DFT results

ordered CuIn0.5Ga0.5O2 (P-3m1), (10-10) facet, 5.4 Å thick film
functional: rSCAN
remark: doubtful: it includes the strain energy of another functional's geometry
surface energy: 0.78 J/m²

bct Sn (I4/mmm)
functional: PBE
volume: 28.0 Å³ per atom
experiment: volume = 29.51 Å³/atom (diffraction)

B1 MgS
functional: HSE03
calculated widest gap near the Fermi level: 3.576 eV
calculated gap between filled and empty levels: 3.576 eV

Ge2N4Si (Cc), neutral V_N (site 3 of 4), 28-atom simulation cell
functional: PBEsol
largest spin moment on one atom: 0.224 μB